Measurements on Fe2(SeO3)3 (P63/m) find a = 7.872, c = 7.326 Å (single crystal, single-crystal X-ray diffraction). At the PBE0 level, Fe2(SeO3)3 in P63/m shows a lattice parameter a of 8.038 Å and a cell parameter along the c axis of 7.369 Å. In the lab, HoRh (Pm-3m) shows a = 3.388 Å (diffraction). At the PBE+D3 level, HoRh in Pm-3m shows a lattice parameter a of 3.367 Å. At the r2SCANh level, monoclinic TaCl5 in C2/m, No. 12 shows a lattice parameter a of 18.939 Å, a b-axis length of 18.126 Å, a cell parameter along the c axis of 6.038 Å and a β of 90.62 deg. When K2Si4O9 (P63/m) is measured, a = 6.612, c = 9.51 Å (diffraction). According to optB88-vdW, K2Si4O9 in P63/m has a lattice parameter a of 6.633 Å and a cell parameter along the c axis of 9.597 Å. Experiment gives InCl (P213) a = 12.368 Å (diffraction). According to HSE06+D3, alpha-InCl in P213 has a lattice parameter a of 12.128 Å. When CaFeSi2O6 (C2/c) is measured, a = 9.843, b = 9.007, c = 5.24 Å (1.4 K, powder neutron diffraction, on the paper's own axes). At the BEEF-vdW level, CaFeSi2O6 in C2/c shows a lattice parameter a of 10.022 Å, a b-axis length of 9.088 Å, a cell parameter along the c axis of 5.284 Å and a β of 104.33 deg. Experiment gives Bi2Ge3O9 (P63/m) a = 7.006, c = 9.786 Å (diffraction). According to AM05, hexagonal Bi2Ge3O9 in P63/m, No. 176 has a lattice parameter a of 7.005 Å and a cell parameter along the c axis of 10.070 Å. Measurements on AlYO3 (Pnma) find a = 3.68 Å (perovskite, pseudocubic one-formula cell, on the paper's own axes). According to rev-vdW-DF2, YAP (AlYO3) has a lattice parameter a of 5.342 Å, a b-axis length of 7.405 Å and a cell parameter along the c axis of 5.195 Å. Measurements on CsIO3 (R3m) find a = 6.605 Å. At the HSE06 hybrid DFT level, rhombohedral CsIO3 in R3m, No. 160 shows a lattice parameter a of 6.666 Å and a cell parameter along the c axis of 8.253 Å. Experiment gives V2Ta (Fd-3m) a = 7.16 Å (diffraction). According to HSE06+D3, C15 Laves phase V2Ta has a lattice parameter a of 6.962 Å. At the HSE06+D3 level, K2PdSe10 in Pbam shows a lattice parameter a of 8.164 Å, a b-axis length of 16.196 Å and a cell parameter along the c axis of 10.735 Å. Experimentally, Ni2Sc (Fd-3m) has a = 6.926 Å (C15 Cu2Mg type). According to revPBE+D3, cubic Laves phase Ni2Sc has a lattice parameter a of 6.790 Å.